Computed values

Formula & Space group & System & Method & Remark & Calculated band gap [eV] & experiment \\
\hline
Cs$_4$F$_2$ICl & P4/mnc & - & PBE0@PBE & - & 5.72 & - \\
MoTiCN & Pm & - & HSEsol & - & 0.00 & - \\
Na & I4/mmm & - & LDA & - & 0.00 & Na (bcc, Im-3m): band gap 0 eV (a metal, no gap) \\
As$_2$Se$_3$ & C2/m & -2% [001] uniaxial strain & HSE06@PBE & doubtful: the k-points may have missed a band edge, or a crossing of bands & 0.94 & unstrained As2Se3 (amorphous): optical gap 1.8 eV (bulk glass) \\
BaTiO$_3$ & Amm2 & - & GGA-PBE & - & 2.19 & BaTiO3 (perovskite, P4mm): band gap 3.3 eV (approximate) \\
Cd$_2$TeSe & P$\bar{4}$m2 & (001) biaxial strain, ε = -1.5% & PW91 & - & 0.32 & - \\
Ti2N2O & Cmc21 & +1% uniaxial strain along [100] & LDA & - & 2.12 & - \\
ZrO2 & Pca21 & - & PBE0 & - & 6.28 & ZrO2 (P21/c): band gap 5.5 eV \\
GeSi$_{15}$ & P3m1 & - & GGA-PBEsol & - & 0.25 & - \\
SiGe & Imm2 & - & HSE06@PBE & - & 1.05 & Si0.5Ge0.5 (alloy, amorphous): optical gap 1.45 eV (film, hydrogenated a-Si,Ge:H, about 50 at.% Ge, glow discharge, Tauc plot) \\
BaGa2ZrO6 & P4/mmm & - & r²SCAN & - & 1.94 & - \\
CdSe & F$\bar{4}$3m & using the CdS cell parameters & GW (G₀W₀@PBEsol) & - & 1.54 & unstrained CdSe (zincblende, F-43m): band gap 1.7 eV (300 K) \\
In$_2$AlP$_3$ & I$\bar{4}$m2 & - & HSE06@PBE & - & 1.86 & - \\
InGaO$_3$ & R32 & - & mBJ & - & 3.37 & InGaO3 (β-Ga2O3 type, C2/m): band gap 3.3 eV (approximate) \\
TiMo$_3$S$_4$Se$_4$ & Pmm2 & (010) biaxial strain, ε = +2% & r²SCAN & - & 0.00 & - \\
HfTi$_3$O$_8$ & C2/m & -0.75% [001] uniaxial strain & GGA-PBE & - & 1.94 & - \\
Sn2GeSiO8 & Pm & +1.5% biaxial strain in the (001) plane, other dimensions held & GW (G₀W₀@PBE) & - & 2.31 & - \\
pyrochlore Pb$_2$Ta$_2$O$_7$ & Fd$\bar{3}$m & - & GGA-PBE & - & 1.67 & - \\
ScGaAl2N4 & Pm & +1.5% biaxial strain in the (010) plane & HSE & - & 4.31 & - \\
CaPbZrTiO6 & P4mm & - & HSE & - & 3.33 & - \\
BaSr2Ti3O9 & P4/mmm & - & r²SCAN & - & 2.22 & - \\
Sn$_2$GeSi & P3m1 & - & PBEsol0 & doubtful: the run may have ended in a false, metastable or unconverged electronic or spin state & 0.00 & - \\
GaAl$_2$N$_3$ & P3m1 & - & PBE0@PBE & - & 4.94 & GaAl2N3 (alloy, P63mc): band gap 4.87 eV (film, optical transmittance and reflectance) \\
YSc$_3$InN$_5$ & Cm & - & GGA-PBEsol & - & 0.66 & - \\